Simulation summary

Al5P3N2 (R3m) by PET-MAD-S 1.6 (machine-learned potential) => volume 16.1 Å³ per atom
LaMn7O12 (lanthanum manganese oxide) (C2/m) by PBE+U => volume 10.9 Å³ per atom
CoNbO2S2 (Pm), at 8 GPa by DFT-PBEsol => volume 12.5 Å³ per atom
In6GaSb2As5 (R3m) by PET-MAD-S 1.6 (machine-learned potential) => volume 29.4 Å³ per atom
Nb2MoSi6 (niobium molybdenum silicide) (C222), -0.75% biaxial strain in the (001) plane by DFT-PBEsol => volume 13.8 Å³ per atom
HgVAl4Se8 (mercury vanadium aluminum selenide) (F-43m) by DFT-PBE => volume 23.1 Å³ per atom
smithsonite (zinc(II) carbonate) (R-3c), at 5 GPa by DFT-PBEsol => volume 9.0 Å³ per atom [observed: ZnCO3 (R-3c) at ambient pressure: volume = 9.39 Å³/atom (diffraction)]
H2SeO3 (P1), at 2 GPa by rev-vdW-DF2 => volume 10.0 Å³ per atom
ordered Sn0.125Ge0.875 (Cm), at 1 GPa by GFN1-xTB (tight binding) => volume 24.8 Å³ per atom
PtNi3Ge4 (P4/mmm), at 10 GPa by DFT-PBEsol => volume 12.6 Å³ per atom
K2AgVTe4 (potassium silver vanadium telluride) (Fddd) by DFT-PBE => volume 35.9 Å³ per atom
Sc2AlPAs2 (P-6m2) by SevenNet-l3i5 (machine-learned potential) (remark: doubtful: it relaxed to a cell whose proportions differ from the given one's by over 8%) => volume 30.2 Å³ per atom
YZrNO2 (Pmma) by MACE-MPA-0 (machine-learned potential) => volume 14.3 Å³ per atom
HgTe (F-43m), at 2 GPa by Stillinger-Weber (force field) => volume 32.2 Å³ per atom [observed: HgTe (F-43m) at ambient pressure: volume = 33.70 Å³/atom (diffraction)]
Cr3B4 (chromium boride) (Immm), +2% biaxial strain in the (001) plane by DFT (LDA) => volume 7.8 Å³ per atom [observed: unstrained Cr3B4 (Immm): volume = 8.20 Å³/atom (diffraction)]
wurtzite beryllium telluride (P63mc) by GFN1-xTB (tight binding) => volume 21.4 Å³ per atom
ordered AlP0.75As0.25 (Amm2) by PW91 => volume 21.5 Å³ per atom
TaVNb2O10 (tantalum vanadium niobium oxide) (Cm) by DFT-r2SCAN => volume 13.3 Å³ per atom
cubic tungstia, -0.5% uniaxial strain along [110] by DFT-PBEsol => volume 13.7 Å³ per atom [observed: unstrained WO3 (P21/c): volume = 13.22 Å³/atom (diffraction)]
rock-salt lead monotelluride (Fm-3m) by DFT (LDA) => volume 32.7 Å³ per atom [observed: volume = 33.60 Å³/atom (diffraction)]
ordered Sn0.25Ge0.75Se (C2/m), +1% biaxial strain in the (001) plane by WC => volume 23.7 Å³ per atom
chalcopyrite cadmium germanium diarsenide (I-42d), +0.75% biaxial strain in the (001) plane by DFT-PBEsol => volume 25.1 Å³ per atom
AuCuSnBi (P3m1) by DFT-r2SCAN => volume 22.2 Å³ per atom
MgTiO3 (I4/mcm) by DFT-PBE => volume 10.6 Å³ per atom [observed: MgTiO3 (R-3): volume = 10.25 Å³/atom (diffraction)]
C2Si3 (C2/m) by DFT-PBEsol => volume 11.7 Å³ per atom
ordered W0.25Mo0.75SeTe (Pm), +2.25% biaxial strain in the (001) plane by rev-vdW-DF2 => volume 23.8 Å³ per atom
intermetallic Fe2PtPd (I4/mmm) by DFT-PBE => volume 13.9 Å³ per atom
MoRu2IrO8 (molybdenum ruthenium iridium oxide) (Imm2), at 10 GPa by DFT-r2SCAN => volume 10.4 Å³ per atom
ordered Zr0.5Ti0.5Si0.5Ge0.5 (Pmmm) by DFT-PBEsol => volume 16.5 Å³ per atom
PtNiGeSi (Pmn21) by MACE-MPA-0 (machine-learned potential) => volume 14.5 Å³ per atom
Cr2AlC MAX phase (P63/mmc) by DFT-PBEsol => volume 10.8 Å³ per atom
body-centered cubic elemental barium by PBE+D3(BJ) => volume 61.8 Å³ per atom [observed: volume = 62.50 Å³/atom (5 K, diffraction)]